Simulation summary

Sr$_{2}$ScO$_{3}$F (P4/nmm); r2SCAN+D3(BJ)-ATM; calculated widest band gap in the vicinity of the Fermi level: 4.324 eV; calculated energy gap between occupied and unoccupied states: 4.324 eV; vs lab value: Sr2ScO3F (K2MgF4-type layered perovskite, I4/mmm): band gap 5.38 eV (powder, diffuse reflectance spectroscopy)